DFT results

crystal	symmetry	method	V/N [Å3/atom]	measured
Cu2Co3O5	C2/m	r2SCAN+U	9.8	-
Bi2PdHfSe6	P2_1/m	r2SCAN+rVV10	25.4	-
Nb3MoO8	Cm	r2SCAN+U	13.9	-
Ta4MnFe	P4/nmm	DFT (r2SCAN)	16.1	-
rhombohedral FeF3	R-3c	r2SCAN+U+rVV10	12.1	volume 12.98 Å³/atom (diffraction)
NaCuMnGeO4	I-4	r2SCAN+U	12.9	-
KSrTiRuO6	F-43m	r2SCANh	11.8	-
MgFe4P2	Pnnm	DFT (r2SCAN)	12.6	-